Calculated properties

compound; space group; measured; theory; remark; result
Au₃Rb₃Sb₂; R3̄m; -; HSE06; -; calculated least direct gap 1.70 eV
barium disulfide; C2/c; -; HSE06; -; calculated least direct gap 2.73 eV
Ho₃O₄Cl; Cmcm; -; HSE06; 4f levels left out; calculated least direct gap 5.66 eV
double perovskite MoZnSr₂O₆; I4/m; -; HSE06; -; calculated least direct gap 3.79 eV
Cd₂TeSe; P4̄m2; -; HSEsol; -; "calculated least direct gap 1.26 eV; calculated band gap with spin-orbit coupling 1.01 eV; density 5.80 g/cm³; energy above competing phases 15 meV/atom"
Ti₂Cu₂La₂Ba₂O₁₁; P4/mmm; -; r2SCAN+U; -; calculated least direct gap 1.70 eV
Ruddlesden–Popper Zr₂Ba₃O₇; -; -; HSE06; -; "calculated least direct gap 4.87 eV; density 6.13 g/cm³; energy above competing phases -1 meV/atom"
Mn₂MgS₄; I4₁/amd; -; HSE06; -; calculated least direct gap 1.04 eV
Sn₂Na₂S₃; C2/m; -; HSE06; -; "calculated least direct gap 1.98 eV; calculated band gap with spin-orbit coupling 1.68 eV"
pyrite-type zinc diselenide; -; -; HSE06; -; "calculated least direct gap 2.00 eV; calculated band gap with spin-orbit coupling 1.64 eV"
beta-Ga2O3; C2/m; smallest direct gap = 4.9 eV (β, ARPES), band gap = 4.6 eV (β); HSE06; -; "calculated least direct gap 4.20 eV; calculated band gap with spin-orbit coupling 4.18 eV"
LiRbTe; P4/nmm; -; HSE06; -; "calculated least direct gap 3.20 eV; calculated band gap with spin-orbit coupling 2.88 eV"
NaScHfO4; Pmc21; -; HSE06; -; calculated least direct gap 5.83 eV
sodium metaborate; R3̄c; -; HSE06; -; calculated least direct gap 6.07 eV
Th₂Cs₂Se₅; Cmce; -; HSE06; -; "calculated least direct gap 1.49 eV; calculated band gap with spin-orbit coupling 1.23 eV"
Cd₂MgS₃; Cmc2₁; -; HSE06; -; calculated least direct gap 2.94 eV
lithium cyanamide; I4/mmm; -; HSE06; -; calculated least direct gap 4.92 eV
ThO2; Fm-3m; band gap = 6.0 eV (fluorite); HSE06; -; calculated least direct gap 6.22 eV
Ba4OCl6; P63mc; density = 3.98 g/cm³ (single crystal, directly measured density, direct density measurement); HSE06; -; "calculated least direct gap 6.06 eV; density 3.89 g/cm³; energy above competing phases -29 meV/atom"
chalcopyrite BeGeAs₂; -; -; HSE06; -; calculated least direct gap 1.69 eV
RbSbO₂; C2/c; -; HSE06; -; calculated least direct gap 3.23 eV
TiNi₄GeO₈; F4̄3m; -; HSE06; -; "calculated least direct gap 4.24 eV; density 5.65 g/cm³; energy above competing phases 1 meV/atom"
hexagonal perovskite Nb₄Ba₅O₁₅; -; smallest direct gap = 3.9 eV (powder, diffuse reflectance); HSE06; -; calculated least direct gap 4.17 eV
tellurium trioxide; R3̄c; -; HSE06; -; calculated least direct gap 2.95 eV